Compound, Symmetry, observed, Method, V/N [Å3/atom]
tetragonal Na2TiTaAl4, P4/mmm, -, r2SCAN meta-GGA, 18.8
triclinic TlNbF8, P-1, -, r2SCAN+rVV10, 17.0
V2O5, P21/c, V2O5 (Pmmn): volume 12.91 Å³/atom (diffraction), r2SCAN+U, 13.4
Zr18O4N17, C2/m, -, DFT (PBEsol), 11.9